Task: estimate the PET-OMat-S (machine-learned potential) result for TiCrSn$_{2}$O$_{8}$ (#71).
Answer: minimum optical phonon frequency ω$_{min}$ at the Γ point (imaginary modes negative) -108.2 cm^-1

Measurements on unstrained Li2O (Fm-3m) find an electronic permittivity of 2.68 (infrared reflectivity) and a refractive index of 1.644 (at 589 nm, handbook value).
Task: estimate the r2SCAN meta-GGA result for Li$_{2}$O (#62) (uniaxial ε_[010] = +1%, ε$_{⊥}$ = 0).
Answer: minimum optical phonon frequency ω$_{min}$ at the Γ point (imaginary modes negative) 156.2 cm^-1, average ε$_{∞}$ 2.868 and polarization-averaged long-wavelength refractive index 1.694

Q: What does HSEsol give for CrB-type YGe (#63) ((001)-plane biaxial strain: -1.6%)?
A: The minimum optical phonon frequency ω$_{min}$ at the Γ point (imaginary modes negative) is 120.6 cm^-1.

Q: What does HISS+SOC give for SrCa4CdS6 (C2/m)?
A: The minimum optical phonon frequency ω$_{min}$ at the Γ point (imaginary modes negative) is 60.21 cm^-1.

Task: estimate the r2SCAN meta-GGA result for W2RuNi (P4/mmm).
Answer: minimum optical phonon frequency ω$_{min}$ at the Γ point (imaginary modes negative) 112.7 cm^-1

Q: What does GGA-PBEsol give for Al5P3As2 (Cm)?
A: The minimum optical phonon frequency ω$_{min}$ at the Γ point (imaginary modes negative) is 85.07 cm^-1.

Q: What does GGA-PBEsol give for Sb2SO6 (C2/c) (-2.25% biaxial strain in the (010) plane)?
A: The minimum optical phonon frequency ω$_{min}$ at the Γ point (imaginary modes negative) is 60.24 cm^-1, the average ε$_{∞}$ is 4.898 and the polarization-averaged long-wavelength refractive index is 2.213.

Task: estimate the GGA-PBEsol result for InAl$_{5}$As$_{3}$Sb$_{3}$ (#156) (-1.5% (11$\bar{2}$0) biaxial strain, out-of-plane dimension fixed).
Answer: minimum optical phonon frequency ω$_{min}$ at the Γ point (imaginary modes negative) 30.91 cm^-1

Task: estimate the GGA-PBEsol result for Ca$_{2}$AlF$_{8}$ (#12).
Answer: minimum optical phonon frequency ω$_{min}$ at the Γ point (imaginary modes negative) 99.87 cm^-1

Q: What does r2SCAN meta-GGA give for Hg$_{4}$Se$_{3}$Te (#160) ((11$\bar{2}$0)-plane biaxial strain: +2.4%)?
A: The minimum optical phonon frequency ω$_{min}$ at the Γ point (imaginary modes negative) is 17.77 cm^-1.

Q: What does MACE-MPA-0 (machine-learned potential) give for TlNaCdO$_{2}$ (#12)?
A: The minimum optical phonon frequency ω$_{min}$ at the Γ point (imaginary modes negative) is 33.93 cm^-1.

Q: What does SevenNet-l3i5 (machine-learned potential) give for CaCo$_{2}$SiGe (#107)?
A: The minimum optical phonon frequency ω$_{min}$ at the Γ point (imaginary modes negative) is 156.4 cm^-1.

Q: What does PET-OMat-S (machine-learned potential) give for ZrTiGe (#139)?
A: The minimum optical phonon frequency ω$_{min}$ at the Γ point (imaginary modes negative) is 116.7 cm^-1.

Task: estimate the GGA-PBEsol result for ZrTaC (P21/m).
Answer: minimum optical phonon frequency ω$_{min}$ at the Γ point (imaginary modes negative) 122.5 cm^-1

Task: estimate the MACE-MPA-0 (machine-learned potential) result for TaRuPtNi (Pmmm).
Answer: minimum optical phonon frequency ω$_{min}$ at the Γ point (imaginary modes negative) 98.22 cm^-1

Task: estimate the r2SCAN meta-GGA result for Si$_{6}$GeC$_{5}$ (#157) ([1$\bar{1}$00]–[0001] shear strain: +3%).
Answer: minimum optical phonon frequency ω$_{min}$ at the Γ point (imaginary modes negative) 191.7 cm^-1

Q: What does WC give for ZnLaAg2 (R-3m)?
A: The minimum optical phonon frequency ω$_{min}$ at the Γ point (imaginary modes negative) is 56.35 cm^-1.

Task: estimate the GGA-PBEsol result for TaNbMo$_{4}$ (#164).
Answer: minimum optical phonon frequency ω$_{min}$ at the Γ point (imaginary modes negative) 161.2 cm^-1

Task: estimate the GGA-PBEsol result for B2Al4AsSb5 (P3m1) (+6.75% shear strain between [0001] and [1-100]).
Answer: minimum optical phonon frequency ω$_{min}$ at the Γ point (imaginary modes negative) 28.53 cm^-1

Task: estimate the GGA-PBEsol result for ScLa2Ga3 (P4/mmm).
Answer: minimum optical phonon frequency ω$_{min}$ at the Γ point (imaginary modes negative) 70.06 cm^-1

Q: What does HSE06 hybrid DFT give for Nb4GePN2 (P-6m2)?
A: The minimum optical phonon frequency ω$_{min}$ at the Γ point (imaginary modes negative) is 108.5 cm^-1.

Task: estimate the HSE06 hybrid DFT result for Ti$_{4}$O$_{5}$ (#87) (remark: doubtful).
Answer: minimum optical phonon frequency ω$_{min}$ at the Γ point (imaginary modes negative) -213.7 cm^-1

Task: estimate the GGA-PBEsol result for In$_{5}$GaAs$_{3}$PSb$_{2}$ (#1) ((010)-plane biaxial strain: +2.4%).
Answer: minimum optical phonon frequency ω$_{min}$ at the Γ point (imaginary modes negative) 40.06 cm^-1

Task: estimate the HSE06 hybrid DFT result for CaLaIr$_{2}$ (#225).
Answer: minimum optical phonon frequency ω$_{min}$ at the Γ point (imaginary modes negative) 84.46 cm^-1